Calculated properties

Q: What does PBEsol give for YSc2InN (space group P4/mmm) (-0.75% uniaxial strain along [110])?
A: The theoretical Eg is 0.0 eV.

Q: What does PET-OMat-S+D3(BJ) (machine-learned potential) give for tetragonal CuPN2 (space group I-42d, no. 122) ((110) plane strained biaxially by -0.8%)?
A: The total energy per atom referenced to zero strain is 1.631 meV atom⁻¹ and the average in-plane normal stress (+ tensile, − compressive) is -3.366 GPa.

Task: estimate the HSE06 result for orthorhombic ZrF4 (zirconium tetrafluoride) (space group Fdd2, no. 43).
Answer: theoretical minimum vertical band gap 8.405 eV

Q: What does optB88-vdW+U give for HfZrN2O (space group I4mm) (remark: doubtful)?
A: The CBM effective mass is 0.36 m₀.

Task: estimate the LDA result for hexagonal TiPdSi (space group P-62m, no. 189) (remark: doubtful: it includes the strain energy of another functional's geometry).
Answer: E_f -0.9 eV atom⁻¹

Task: estimate the PBEsol+D3(BJ)-ATM result for trigonal K3H2Br (space group P-3m1, no. 164).
Answer: bulk modulus 16 GPa

Task: estimate the LDA result for rhombohedral Zr2CSb (space group R-3m, no. 166).
Answer: DOS within ~0.2 eV of EF 0.570 states/eV per atom and ⟨vF⟩ 5.174 10⁵ m/s

Task: estimate the HSE06+D3(BJ) result for triclinic H2InI2Br3 (space group P1, no. 1) (remark: doubtful).
Answer: hole effective mass (harmonic mean over directions) 1.131 m₀

Task: estimate the r²SCAN result for rhombohedral ordered Mg0.5Hg0.5Se (space group R-3m, no. 166).
Answer: cell volume per atom 28 A^3/atom

Task: estimate the r²SCAN result for monoclinic Cs2RbTlPd2S4 (space group Cm, no. 8) (applied [001]–[010] shear of +1.12%).
Answer: total energy per atom referenced to zero strain 0.250 meV atom⁻¹ and shear stress 0.253 GPa

Q: What does PBEsol give for trigonal Sr2ZnAs2 (space group P3m1, no. 156)?
A: The density ρ is 4.522 g/cm3, the average distance from each atom to its closest neighbor is 2.803 Å, the a is 4.371 Å, the unit-cell edge length c is 8.666 Å and the mean first-shell distance ⟨R⟩ for the Sr site is 3.312 Å.

Task: estimate the PBEsol result for otavite (cadmium carbonate) (space group R-3c, no. 167) (under 1.5 GPa pressure) (remark: without LO-TO splitting).
Answer: maximum zone-center phonon frequency (no LO-TO splitting) 1399 1/cm
Experiment gives CdCO3 (R-3c) at ambient pressure a highest zone-centre phonon of 1393 cm⁻¹ (powder, Raman at ambient conditions).

Q: What does HSE06 give for monoclinic ordered Sn0.375Ge0.625 (space group Cm, no. 8)?
A: The DOS within ~0.4 eV of EF is 0.036 states/eV per atom.

Q: What does r²SCAN give for Cd2AgAu5 (space group I4/mmm)?
A: The density ρ is 15.20 g/cm3, the average distance from each atom to its closest neighbor is 2.931 Å, the a is 5.925 Å, the unit-cell edge length c is 8.199 Å and the mean bond length at the Cd site for 12-fold coordination is 2.942 Å.

Q: What does HSE06 give for Lu6AlGaN2 (space group Fm-3m)?
A: The theoretical Eg is 0.0 eV.

Task: estimate the r²SCAN+D3(BJ) result for trigonal ordered WTaS3.5Se0.5 (space group P3m1, no. 156).
Answer: E_f -1.1 eV atom⁻¹